Computed values

Crystal, Space group, System, Method, Remark, Mean atomic volume [Å³ per atom], experiment
Al₇NiPt₂Ru₄, P4mm, uniaxial strain ∥ [110]: -1.6%, PBEsol, -, 13.2, -
MoN₃W₂, R3, (0001) in-plane biaxial strain of +1.6%, PBEsol, -, 11.8, -
AuPdTa₆, Pm3̄, -, EAM (force field), -, 18.6, -
HgO₃Zn₂, R3, (0001) in-plane biaxial strain of +1.2%, vdW-DF-C09, -, 13.6, -
ordered W₀.₅Mo₀.₅O₃, Pmma, "Pmma configuration, 33% heteroatomic pairs", PBEsol, -, 13.9, -
AgMo₂Pt, Pmm2, uniaxial strain ∥ [010]: -1.2%, PET-OMat-S (machine-learned potential), -, 15.7, -
FSbSe₂Sr, P4/nmm, (001) in-plane biaxial strain of -1.2%, r2SCAN+D3(BJ), -, 23.5, -
AuBi₂Ga, P4/mmm, -, PET-OMAD-S (machine-learned potential), -, 23.8, -
B₂InN₄Y, R3m, -, PBEsol, -, 11.1, -
ordered Hf₀.₆Zr₀.₄N, R3̄m, uniaxial strain ∥ [11̄00]: -1%, PBEsol, -, 11.5, -
La₂O₇Zr₂, Fd3̄m, uniaxial strain ∥ [110]: -2%, PET-MAD-S 1.6 (machine-learned potential), -, 14.2, unstrained La2O7Zr2 (Fd-3m): volume = 14.35 Å³/atom (diffraction)
TiV₂W, Fm3̄m, -, PBEsol, -, 14.3, -
KNbO₆SrTa, F4̄3m, -, MACE-MPA-0 (machine-learned potential), -, 13.4, -
MgCdCu4Si2Se8, Pm, -, PBE, -, 23.5, -
γ-N₄Si₃, Fd3̄m, at 1.5 GPa, GFN1-xTB (tight binding), -, 9.0, "N4Si3 (P63/m) at ambient pressure: volume = 10.39 Å³/atom (200 K, diffraction)"
MnSbO3, C2/c, spins alternating (100) planes, PBEsol+U, -, 12.3, -
Al₆Ni, I4/mmm, -, PBE, -, 15.1, -
F₂NbTe, P4/mmm, (001) in-plane biaxial strain of +3.6%, LDA, -, 22.5, -
21R-CSi, -, uniaxial strain ∥ [11̄00]: +3%, SevenNet-l3i5 (machine-learned potential), -, 10.7, unstrained CSi (P3m1): volume = 10.35 Å³/atom (diffraction)
ordered In₀.₅Ga₀.₅As₀.₅Sb₀.₅, Pmm2, (001) in-plane biaxial strain of +3%, PBEsol+D3(BJ), -, 28.8, -
cubic HfO₃Pb, -, at 4 GPa, CHGNet 0.3.0 (machine-learned potential), -, 14.1, "HfO3Pb (Pbam) at ambient pressure: volume = 14.10 Å³/atom (100 K, diffraction)"
ZrSi, F-43m, -, PET-MAD-S 1.6 (machine-learned potential), -, 27.4, ZrSi (Cmcm): volume = 17.49 Å³/atom (diffraction)
ordered PdNiSi₀.₅Ge₁.₅, Pm, (001) in-plane biaxial strain of +1%, SevenNet-l3i5 (machine-learned potential), -, 14.9, -
ordered Sn₀.₅Ge₀.₅O₂, Pmn2₁, -, rigid-ion Morse (force field), -, 10.6, -
C₃Ge₃Si₅Zr, Pm, -, PET-OMat-S (machine-learned potential), -, 15.7, -
In2Ge2O7, Fd-3m, +3.6% biaxial strain in the (001) plane, PBEsol, -, 11.1, "unstrained In2Ge2O7 (C2/m): volume = 12.73 Å³/atom (300 K, diffraction)"
ordered Cd₀.₂₅Zn₀.₇₅Se, Pmm2, (100) in-plane biaxial strain of +1.2%, Stillinger-Weber (force field), -, 24.3, -
δ′-NTi₂, -, (001) in-plane biaxial strain of +1.6%, PET-MAD-S 1.6 (machine-learned potential), -, 12.8, unstrained NTi2 (I41/amd): volume = 12.58 Å³/atom (diffraction)
TlI-type AgCl, -, -, rev-vdW-DF2, -, 20.1, AgCl (Fm-3m): volume = 21.33 Å³/atom (diffraction)
cubic BP, -, (001) in-plane biaxial strain of +0.8%, PET-MAD-S 1.6 (machine-learned potential), -, 11.8, unstrained BP (F-43m): volume = 11.68 Å³/atom (diffraction)
Co₂LiO₄, Imma, -, PET-OMat-S (machine-learned potential), not the ground state, 9.4, -
CaRh₂, Fd3̄m, at 5 GPa, PBEsol, -, 16.6, -